{"compound": "2H-CuAlO2", "space_group": "P63/mmc", "system": "+2.4% biaxial strain in the (0001) plane, other dimensions held", "method": "PBE0", "calculated Eg [eV]": 4.15}
{"compound": "O₅SnW", "space_group": "Pmm2, orthorhombic", "system": "at 12 GPa", "method": "r2SCAN", "cell volume per atom [Å³ per atom]": 13.2}
{"compound": "Sr3P4", "space_group": "Fdd2", "method": "r2SCAN", "cell volume per atom [Å³ per atom]": 26.1, "lab value": "volume 25.90 Å³/atom (diffraction)"}
{"compound": "Ag₅Cu₂In₅", "space_group": "P3m1, trigonal", "method": "r2SCAN", "N(E) within ~0.4 eV of EF [states/eV per atom]": 0.331}
{"compound": "cubic F₂Sr", "space_group": "Fm3̄m, cubic", "system": "at 6 GPa", "method": "PBE+D4", "total (electronic + ionic) dielectric constant": 6.1, "lab value": "F2Sr (Fm-3m) at ambient pressure: static permittivity 6.465 (300 K, capacitance at 1 kHz)"}
{"compound": "HfTa5C6", "space_group": "P-3m1", "method": "PBEsol", "cell volume per atom [Å³ per atom]": 11.1}
{"compound": "Ni8CN", "space_group": "Fm-3m", "method": "r2SCAN", "N(E) within ~0.2 eV of EF [states/eV per atom]": 1.322, "spin polarisation of the electronic states near the Fermi level [%]": -69.80, "largest on-site spin moment [Bohr magnetons]": 0.823}
{"compound": "InGaSe2", "system": "sheet, +1.6% uniaxial strain in its plane, at right angles to a shortest lattice vector, other dimensions held", "method": "HSE06+D3(BJ)", "calculated lowest direct band-gap energy E_dir [eV]": 2.148}
{"compound": "OSn", "space_group": "Pmn2₁, orthorhombic", "method": "rev-vdW-DF2", "cell volume per atom [Å³ per atom]": 19.0, "lab value": "OSn (P4/nmm): volume 17.46 Å³/atom (diffraction)"}
{"compound": "HfZrTaN3", "space_group": "P-3m1", "method": "revPBE", "remark": "doubtful: it includes the strain energy of another functional's geometry", "E_f [eV atom⁻¹]": -1.31}
{"compound": "cubic pyrochlore Ge₂O₇Y₂", "system": "+1.2% uniaxial strain along [111]", "method": "PBE", "cell volume per atom [Å³ per atom]": 11.5, "lab value": "unstrained Ge2O7Y2 (P41212): volume 13.02 Å³/atom (diffraction)"}
{"compound": "CoGeNiSi", "space_group": "Pm, monoclinic", "system": "+2% biaxial strain in the (001) plane, other dimensions held", "method": "LDA", "average nearest-neighbor distance [Å]": 2.288, "distance from nickel to the closest atom in its first coordination shell [Å]": 2.256, "maximum first-shell Ni–neighbour separation r_max [Å]": 2.836}
{"compound": "Al₃Cu₂Ir", "space_group": "Fmm2, orthorhombic", "system": "at 1.5 GPa", "method": "revPBE", "cell volume per atom [Å³ per atom]": 14.1}
{"compound": "Cu3Zn3OS5", "space_group": "P3m1", "system": "at 3 GPa", "method": "PBE+D3(BJ)", "N(E) within ~0.4 eV of EF [states/eV per atom]": 0.233}
{"compound": "AlCu₂Ti", "space_group": "P4/mmm, tetragonal", "method": "PBE", "ρ [g/cm3]": 5.956, "average nearest-neighbor distance [Å]": 2.663, "a-axis length [Å]": 4.005, "c-axis length [Å]": 3.510, "mean bond length between the Cu site and its 8 nearest neighbours [Å]": 2.663}
{"compound": "Ge₃Si", "space_group": "R3m, rhombohedral", "system": "+2.4% biaxial strain in the (11-20) plane, other dimensions held", "method": "Tersoff (force field)", "remark": "without LO-TO splitting", "highest-frequency Γ mode without LO–TO splitting [1/cm]": 407}